First-principles data

According to r2SCAN, tetragonal V$_3$NiAu in I4mm, No. 107 (remark: The state that began with all its spins parallel has lost its moments, and lies 14 meV per spin above this order in r2SCAN, which is far less than parallel spins do in the model. So its spins don't follow the model, and none of these values can be relied on) has a Néel temperature T$_N$ of 250 K, a magnetic transition temperature (MFA) of 462 K, a Curie–Weiss θ of -309 K and a maximum spin wave speed c$_{max}$ of 59 km s⁻¹.
According to r2SCAN, orthorhombic MnTeO$_4$ in Cmmm, No. 65 has a Néel temperature T$_N$ of 163 K, a magnetic transition temperature (MFA) of 222 K, a Curie–Weiss θ of -45 K, an energy width of the spin-wave spectrum of 36 meV and a maximum spin wave speed c$_{max}$ of 9.4 km s⁻¹.
At the r2SCAN level, Y2NbCo2 in Immm (remark: With all its spins parallel, the crystal lies 10 meV per spin above this order in r2SCAN, which is far less than in the model. So its spins don't follow the model, and none of these values can be relied on) shows a Néel temperature T$_N$ of 140 K, a magnetic transition temperature (MFA) of 287 K and a Curie–Weiss θ of 75 K.
According to r2SCAN, rhombohedral PdCr$_6$S$_8$ in R$\bar{3}$, No. 148 has a Néel temperature T$_N$ of 242 K, an energy width of the spin-wave spectrum of 103 meV and a maximum spin wave speed c$_{max}$ of 20 km s⁻¹.
According to r2SCAN+rVV10, C5H6NO7V3 in P21 has a Néel temperature T$_N$ of 22 K.
According to r2SCAN, orthorhombic TiFeSn in Pnma, No. 62 has a Néel temperature T$_N$ of 223 K, a magnetic transition temperature (MFA) of 408 K, a Curie–Weiss θ of 70 K, an energy width of the spin-wave spectrum of 275 meV and a maximum spin wave speed c$_{max}$ of 37 km s⁻¹.
At the r2SCAN level, tetragonal LaTi$_2$Ga$_4$ in I4/mmm, No. 139 shows a Néel temperature T$_N$ of 184 K, a magnetic transition temperature (MFA) of 358 K, an energy width of the spin-wave spectrum of 273 meV and a smallest spin wave velocity of 13 km s⁻¹.
According to r2SCAN, La3YCu2O8 in P4mm has a Néel temperature T$_N$ of 157 K.
At the r2SCAN level, tetragonal Zr$_4$FeIr in I422, No. 97 shows a Néel temperature T$_N$ of 49 K, a magnetic transition temperature (MFA) of 62 K, a Curie–Weiss θ of -116 K and an energy width of the spin-wave spectrum of 35 meV.
According to r2SCAN, Mn11Ta4O21 in P-3c1 has a Néel temperature T$_N$ of 113 K, a magnetic transition temperature (MFA) of 185 K and a Curie–Weiss θ of -292 K.
According to r2SCAN+U, cubic EuHg in Pm$\bar{3}$m, No. 221 has a Néel temperature T$_N$ of 150 K, a magnetic transition temperature (MFA) of 175 K, a Curie–Weiss θ of -28 K, an energy width of the spin-wave spectrum of 19 meV, a maximum spin wave speed c$_{max}$ of 6.4 km s⁻¹ and a smallest spin wave velocity of 4.2 km s⁻¹. Experiment gives it a Curie-Weiss temperature of 11 K (CsCl type).
At the r2SCAN level, rhombohedral Sc$_4$CoNi$_2$Zn in R$\bar{3}$m, No. 166 shows a Néel temperature T$_N$ of 271 K, a magnetic transition temperature (MFA) of 312 K, a Curie–Weiss θ of 84 K, an energy width of the spin-wave spectrum of 214 meV and a maximum spin wave speed c$_{max}$ of 62 km s⁻¹.
According to r2SCAN, ScZrCr4 in I-4m2 (remark: The state that began with all its spins parallel has lost its moments, and lies 178 meV per spin above this order in r2SCAN, which is far less than parallel spins do in the model. So its spins don't follow the model, and none of these values can be relied on) has a Néel temperature T$_N$ of 620 K and a maximum spin wave speed c$_{max}$ of 99 km s⁻¹.
At the r2SCAN level, tetragonal Sr$_2$GdCu$_2$NbO$_8$ in I4/mcm, No. 140 shows a Néel temperature T$_N$ of 254 K.
At the r2SCAN level, monoclinic La$_2$Mn$_2$C$_3$ in C2/m, No. 12 shows a Néel temperature T$_N$ of 271 K, a magnetic transition temperature (MFA) of 492 K, a Curie–Weiss θ of 90 K, an energy width of the spin-wave spectrum of 277 meV, a maximum spin wave speed c$_{max}$ of 48 km s⁻¹ and a smallest spin wave velocity of 18 km s⁻¹.
At the r2SCAN level, Ca2Mn2O5 in Pbam shows a Néel temperature T$_N$ of 350 K, an energy width of the spin-wave spectrum of 77 meV and a smallest spin wave velocity of 17 km s⁻¹. In experiments on Ca2Mn2O5 (Pbam), the Néel temperature is 350 K.
At the r2SCAN level, orthorhombic Y$_2$MnCo$_2$ in Immm, No. 71 shows a Néel temperature T$_N$ of 318 K and a Curie–Weiss θ of 6.5 K.
According to r2SCAN, monoclinic La$_2$CoRu in P2$_1$/m, No. 11 has a Néel temperature T$_N$ of 244 K, a magnetic transition temperature (MFA) of 350 K, a Curie–Weiss θ of 249 K, an energy width of the spin-wave spectrum of 217 meV, a maximum spin wave speed c$_{max}$ of 41 km s⁻¹ and a smallest spin wave velocity of 9.6 km s⁻¹.
At the r2SCAN level, Ti2CrGa in P4/mmm shows a Néel temperature T$_N$ of 478 K and a maximum spin wave speed c$_{max}$ of 45 km s⁻¹.
At the r2SCAN level, orthorhombic KGdMnTe$_3$ in Cmcm, No. 63 shows a Néel temperature T$_N$ of 78 K, a magnetic transition temperature (MFA) of 174 K and an energy width of the spin-wave spectrum of 22 meV.
According to r2SCAN+U, orthorhombic EuAg$_2$GeSe$_4$ in I222, No. 23 has a Néel temperature T$_N$ of 6.6 K, a magnetic transition temperature (MFA) of 8.7 K, a Curie–Weiss θ of -8.9 K, an energy width of the spin-wave spectrum of 0.66 meV and a maximum spin wave speed c$_{max}$ of 0.39 km s⁻¹.
At the r2SCAN level, tetragonal SrMnIrP$_2$ in I$\bar{4}$m2, No. 119 shows a Néel temperature T$_N$ of 320 K and an energy width of the spin-wave spectrum of 143 meV.
According to r2SCAN, tetragonal Sr$_3$Co$_2$O$_4$Cl$_2$ in I4/mmm, No. 139 has a Néel temperature T$_N$ of 211 K, a magnetic transition temperature (MFA) of 347 K, a Curie–Weiss θ of -171 K, an energy width of the spin-wave spectrum of 80 meV, a maximum spin wave speed c$_{max}$ of 25 km s⁻¹ and a smallest spin wave velocity of 0.14 km s⁻¹.
At the r2SCAN level, orthorhombic Ni$_2$PdO$_4$ in Cmmm, No. 65 shows a Néel temperature T$_N$ of 334 K, a magnetic transition temperature (MFA) of 454 K, a Curie–Weiss θ of -443 K, an energy width of the spin-wave spectrum of 137 meV and a maximum spin wave speed c$_{max}$ of 49 km s⁻¹.
At the r2SCAN level, monoclinic Sr$_4$Mn$_2$O$_7$ in P2$_1$/c, No. 14 shows a Néel temperature T$_N$ of 137 K, a magnetic transition temperature (MFA) of 348 K, a Curie–Weiss θ of -128 K, an energy width of the spin-wave spectrum of 52 meV and a smallest spin wave velocity of 0.39 km s⁻¹.
At the r2SCAN level, tetragonal VCr$_3$Rh$_4$ in I4/mmm, No. 139 shows a Néel temperature T$_N$ of 750 K.
According to r2SCAN, Mn2NbTe3 in P21/m has a Néel temperature T$_N$ of 458 K.
At the r2SCAN level, tetragonal ScTi$_2$ZnN in P4/mmm, No. 123 shows a Néel temperature T$_N$ of 49 K and a Curie–Weiss θ of -3.5 K.
According to r2SCAN, Ruddlesden-Popper Ca$_2$MnO$_4$ in I4$_1$/acd, No. 142 has a Néel temperature T$_N$ of 74 K, a magnetic transition temperature (MFA) of 171 K, a Curie–Weiss θ of -204 K, an energy width of the spin-wave spectrum of 32 meV, a maximum spin wave speed c$_{max}$ of 13 km s⁻¹ and a smallest spin wave velocity of 0.69 km s⁻¹. Experiment gives Ca2MnO4 (I41/acd) a Néel temperature of 114 K.
At the r2SCAN level, tetragonal ZrTi$_2$Pd$_3$ in P4/mmm, No. 123 shows a Néel temperature T$_N$ of 112 K and a magnetic transition temperature (MFA) of 294 K.
According to r2SCAN, CaMn2O4 in Fddd has a Néel temperature T$_N$ of 103 K, a magnetic transition temperature (MFA) of 231 K, a Curie–Weiss θ of -352 K, an energy width of the spin-wave spectrum of 38 meV, a maximum spin wave speed c$_{max}$ of 13 km s⁻¹ and a smallest spin wave velocity of 5.4 km s⁻¹. Measurements on CaMn2O4 (Pbcm) find a Néel temperature of 217 K.
According to r2SCAN, tetragonal Ti$_3$Cu$_2$Ga in P4/mmm, No. 123 has a Néel temperature T$_N$ of 94 K and a Curie–Weiss θ of 172 K.